DFT results

Q: What does r2SCAN give for CsRb₇Au₈ (space group R-3m, no. 166)?
A: The density is 5.59 g/cm^3, the E_compound − E_competing phases is 73 meV/atom and the cohesion energy is 2.33 eV/atom.

Q: What does r2SCAN give for Pd₃B (space group Pnma, no. 62)?
A: The magnetic moment per atom is 0.0 Bohr magnetons per atom.

Task: estimate the r2SCAN result for NiPd₃ (space group Cmmm, no. 65).
Answer: density 11.09 g/cm^3 and cohesion energy 4.22 eV/atom

Task: estimate the PBEsol result for Cr₃Be₃C (space group Fd-3m, no. 227).
Answer: formation energy -0.2 eV/atom

Q: What does rev-vdW-DF2 give for S (space group P4/n, no. 85)?
A: The volume per atom is 28 Å³/atom.
In the lab, S (Fddd) shows a volume of 25.76 Å³/atom (298 K, diffraction).

Task: estimate the r2SCAN result for KNaTiF6 (space group P63mc).
Answer: theoretical smallest direct band-gap energy E_g,dir 5.52 eV

Task: estimate the r²SCAN+rVV10 result for LaNbS4 (space group P21/c).
Answer: formation energy -1.7 eV/atom

Q: What does r2SCAN give for BaCr₂Te₄ (space group P-1, no. 2) (remark: the magnetic order is undecided)?
A: The highest magnetic moment on any atom is 3.21 μB, the μ_0M is 0.30 T and the energy of the lowest non-ferromagnetic order relative to the ferromagnetic state is 0.0 meV per magnetic atom.

Task: estimate the r²SCAN+rVV10 result for Co2Zn3Sb4 (space group C2/c).
Answer: volume per atom 19 Å³/atom

Q: What does r²SCAN+U+rVV10 give for Mn₂WO₇ (space group P2₁, no. 4)?
A: The theoretical band gap is 1.0 eV.

Task: estimate the r²SCAN+U result for FeMo3O6 (space group R3).
Answer: G 68 GPa and modulus of elasticity in tension 184 GPa

Task: estimate the r2SCAN result for Zr₂CS₂ (space group P-3m1, no. 164).
Answer: formation energy -1.4 eV/atom